Simulation summary

V3RuCo2Si3 (Imm2) by MACE-MPA-0 (machine-learned potential) → bulk modulus 137 GPa
Ti3NbN4 (R-3m) by PET-OMat-S (machine-learned potential) → bulk modulus 274 GPa
Au3NbSe3S (R3m, no. 160) by PET-OMAD-S (machine-learned potential) → bulk modulus 37 GPa
Ga2Al3P2As3 (Cm, no. 8) by PET-OMat-S (machine-learned potential) → bulk modulus 70 GPa
Na2Mn2AsSb (P4mm, no. 99) by SevenNet-l3i5 (machine-learned potential) (remark: not the ground state; doubtful: it relaxed to a cell whose proportions differ from the given one's by over 8%) → bulk modulus 15 GPa
Zr3TaC4 (Pm-3m, no. 221) by DFT-PBEsol → bulk modulus 262 GPa
Mg3ZnS4 (Pm-3m, no. 221) by SevenNet-l3i5 (machine-learned potential) → bulk modulus 75 GPa
Mg2CdZn3O6 (P3m1) by MACE-MPA-0 (machine-learned potential) → bulk modulus 157 GPa
FePtNi (P3m1, no. 156) by PET-OMat-S (machine-learned potential) → bulk modulus 195 GPa
rosiaite-type lead metaantimonate by DFT-PBEsol → bulk modulus 104 GPa
Ga4Al2AsP5 (P1, no. 1) by GFN1-xTB (tight binding) → bulk modulus 66 GPa
fcc Ir (Fm-3m) by optB88-vdW → bulk modulus 331 GPa; vs measured: bulk modulus 355 GPa (fcc, 300 K)
In7As6Sb (I-4m2, no. 119) by DFT-PBEsol → bulk modulus 53 GPa
Si3Ge2Sn (Imm2, no. 44) by PET-MAD-S 1.6 (machine-learned potential) → bulk modulus 70 GPa
CsScCl3 (Pm-3m, no. 221) by DFT-PBEsol → bulk modulus 40 GPa
Ca3NP (Pm-3m, no. 221) by DFT-PBE → bulk modulus 63 GPa
Ti2CuAl3 (Cm) by SevenNet-0 (machine-learned potential) → bulk modulus 110 GPa
L12 PdAu3 by PET-OMAD-S (machine-learned potential) → bulk modulus 172 GPa
GaBAl2As2Sb2 (Cm) by PET-OMat-S (machine-learned potential) → bulk modulus 62 GPa
MgScPtSi (P63mc, no. 186) by MACE-MPA-0 (machine-learned potential) → bulk modulus 123 GPa
NaAgLi2S2 (P-4m2, no. 115) by PET-OMAD-S (machine-learned potential) → bulk modulus 44 GPa
Ba2HfZrO6 (P4/mmm, no. 123) by PBE+D3(BJ) → bulk modulus 158 GPa
Sb4S3Te3 (C2/m, no. 12) by PET-OMAD-S (machine-learned potential) → bulk modulus 27 GPa
Sn2AsP (P4/mmm, no. 123) by PET-OMAD-S (machine-learned potential) → bulk modulus 74 GPa
Ge4TeSe3 (R3m, no. 160) by MACE-MPA-0 (machine-learned potential) → bulk modulus 34 GPa; vs measured: Ge4TeSe3 (alloy, P63mc): bulk modulus 20 GPa (synchrotron powder XRD in a diamond anvil cell)
RuNiAl2 (P4/mmm) by PET-OMat-S (machine-learned potential) → bulk modulus 170 GPa
BiSbSe3 (R3m) by MACE-MPA-0+D3(BJ) (machine-learned potential) → bulk modulus 36 GPa
TiWNi4 (C2/m, no. 12) by PET-OMat-S (machine-learned potential) → bulk modulus 204 GPa
Ba2Pd4P2SbAs (I4mm, no. 107) by MACE-MPA-0 (machine-learned potential) → bulk modulus 47 GPa
ScAlP2 (P3m1, no. 156) by DFT-PBEsol → bulk modulus 73 GPa
Pr2TiAlO6 (R-3, no. 148) by MACE-MPA-0 (machine-learned potential) → bulk modulus 173 GPa
Mg2CoRhNi4C2 (I4/mmm, no. 139) by PET-OMat-S (machine-learned potential) → bulk modulus 180 GPa